Computed values

formula  symmetry  system  observed  theory  remark  result
1T-S2Ta  P-3m1, #164  at 8 GPa  S2Ta (P63/mmc): plasma energy = 2.98 eV (roughly, in the basal plane, from the integrated optical conductivity, on a single crystal); S2Ta (P63/mmc) at ambient pressure: plasma energy = 2.98 eV (single crystal, in the basal plane, in-plane reflectivity)  PBE+D3(BJ)  -  density of electronic states g(E) within roughly 0.2 eV on either side of the Fermi level 0.404 states/eV per atom; ⟨v_F⟩ 6.404 10⁵ m/s; Drude plasma energy ħω_p averaged over directions 5.341 eV; ħω_p,ab 5.995 eV; intraband plasma energy for polarisation parallel to the c axis 3.704 eV; mean ρ_0 × λ over crystal directions 11.71 10⁻¹⁶ Ω m²
orthorhombic Ba2BiO6Ta  Amm2, #38  started as Amm2  -  PBEsol  doubtful  harmonic average of the effective mass of holes over crystal directions 0.206 m0
trigonal BaBi2Mg2  P-3m1, #164  -1.5% biaxial strain in the (0001) plane  -  PET-OMAD-S+D3(BJ) (machine-learned potential)  -  lowest zone-centre optic mode frequency (negative when imaginary) 56.02 cm^-1
orthorhombic GeNb2Si3W2  Pmm2, #25  -  -  PBEsol  -  formation enthalpy -0.23 eV per atom
Hf2NbTiO8  P-42m  +0.8% uniaxial strain along [001]  -  MACE-MPA-0 (machine-learned potential)  -  strain energy 0.790 meV per atom; uniaxial tensile stress (negative in compression) 2.898 GPa
tetragonal Pb2SSe2Sn2Te  P4/mmm, #123  +1.5% biaxial strain in the (100) plane  -  PBEsol  -  cell volume per atom 28.6 Å3/atom
hexagonal Al3Ba2EuGa2  P6_3/mmc, #194  -  -  PBE+U  -  cell volume per atom 27.6 Å3/atom
cubic Ag3Hf  Pm-3m, #221  on the lattice of HfRh3  -  PBE  -  nearest-neighbor distance averaged over all atoms 2.795 Å; ⟨d_NN⟩ (Ag site, 12-fold coordination) 2.795 Å
PdCo3Si4  Pm  -  -  revPBE  -  formation enthalpy -0.44 eV per atom
rocksalt BrK  -  -  volume = 35.69 Å³/atom (diffraction)  r²SCAN  -  cell volume per atom 36.1 Å3/atom
trigonal MgN2Si  P3m1, #156  at 12 GPa  MgN2Si (Pna21) at ambient pressure: band gap = 5.6 eV (X-ray emission and absorption)  HSE06@PBE  -  calculated bandgap energy 3.43 eV
trigonal Cu2MgO4Si  P-3m1, #164  -  -  rVV10  -  calculated bandgap energy 0.00 eV